Calculated properties

At the PBE+D3(BJ) level, a freestanding sheet of ordered SnS1.5Se0.5 (Pmn2_1, No. 31) (N = 2 layers) (remark: doubtful) shows an ionization potential of 6.12 eV. According to LDA, PdCo3Ni3AgIn4 (Pm, No. 6) has a density of states within about 0.4 eV of the Fermi level of 1.044 states/eV per atom, a spin polarisation near the Fermi level of -38.68 % and a largest spin moment on one atom of 1.350 μB. According to LDA, a slab model of the (100) surface of tin antimonide (approximately 9 Å thick, with Ge on the outermost Sn sites) has a work function of 4.54 eV. At the AM05 level, C_i× in TiNb2Al9 (C2/m, No. 12) (supercell size: 36 atoms, reference: pure elements) (remark: doubtful: it includes the strain energy of another functional's geometry) shows a defect formation energy of 0.92 eV. According to PBE, TaMoN (P4/nmm, No. 129) has a lattice constant a of 3.095 Å, a lattice constant c of 7.839 Å, a density of 12.87 g/cm³, a mean distance to the nearest neighbour of 2.194 Å and a shortest distance between two atoms of 2.185 Å. Experimentally, TaMoN (P4/nmm) has a = 3.081, c = 7.8 Å (diffraction). At the PBE+D3(BJ) level, the (111) Mg3Bi surface (Pm-3m, No. 221) (d_slab = 13.2 Å) (remark: doubtful: it includes the strain energy of another functional's geometry) shows a surface energy of 0.68 J/m². At the HSE06 level, the (10-10) LiSbTe2 surface (P-3m1, No. 164) (d_slab = 7.4 Å) shows a calculated band gap of 1.54 eV. According to SevenNet-0 (machine-learned potential), Vac_Te× in PtSeTe (P3m1, No. 156) (supercell size: 27 atoms, reference: pure elements) (remark: doubtful: it includes the strain energy of another functional's geometry) has a defect formation energy of 0.32 eV. At the MACE-MPA-0 (machine-learned potential) level, Vac_Ti× (next to 2 Ir, 4 Ni and 5 Si) in Ti4IrNi3Si4 (Pm, No. 6) (supercell size: 24 atoms, reference: pure elements) shows a defect formation energy of 3.39 eV. At the PBEsol level, the (110) CsCl-type rubidium bromide surface (d_slab = 8.6 Å) shows an ionization potential of 5.22 eV. According to rev-vdW-DF2, the (010) surface of WMo (Cmmm) (11.1 Å film) has a surface energy of 3.35 J/m². At the optB86b-vdW level, the (111) surface of YSn3 (Pm-3m) (13.3 Å film) shows a surface energy of 0.64 J/m². At the PBE+D3(BJ) level, a freestanding sheet of La2C2IBr (Cm, No. 8) (N = 2 layers) shows a mean distance to the nearest neighbour of 2.321 Å, a height between the outermost atoms of 17.53 Å and a mean spacing of the layers of 10.37 Å. According to PBEsol, La2Pd2Cd (P4/mbm, No. 127) has a density of states within about 0.4 eV of the Fermi level of 0.648 states/eV per atom. At the PBE level, TaAlCSi (R3m, No. 160) shows a density of states within about 0.4 eV of the Fermi level of 0.274 states/eV per atom. According to HSE06, AlNbN2Br2 (Pm) has a calculated smallest direct gap of 2.992 eV. According to PBE, the (11-20) GaAl3PAs3 surface (R3m, No. 160) (d_slab = 6.0 Å) has a surface energy of 0.75 J/m². At the PBE level, the (110) beta-cobalt aluminide surface (d_slab = 8.0 Å) shows a density of states within about 0.2 eV of the Fermi level of 0.708 states/eV per atom. At the PBEsol level, potassium metal (Im-3m, No. 229) shows a density of states within about 0.4 eV of the Fermi level of 0.774 states/eV per atom. According to LDA, the (100) ordered AlP0.8As0.2 surface (I-4, No. 82) (d_slab = 8.8 Å) (remark: doubtful: it includes the strain energy of another functional's geometry) has a surface energy of 1.65 J/m². According to r²SCAN, the (11-20) CoNiSi4 surface (R-3m, No. 166) (d_slab = 5.7 Å) (remark: doubtful: it includes the strain energy of another functional's geometry) has a surface energy of 1.82 J/m². According to RPBE, a slab model of the (10-10) surface of titanium (approximately 10 Å thick, with Al on the outermost Ti sites) has a density of states within about 0.2 eV of the Fermi level of 1.281 states/eV per atom. At the PET-MAD-S 1.6 (machine-learned potential) level, Au2Cu2InSn (I4mm, No. 107) shows an energy of formation of -0.09 eV per atom. At the PET-OMat-S (machine-learned potential) level, Rh3Te2 (Cmcm) shows an energy of formation of -0.27 eV per atom.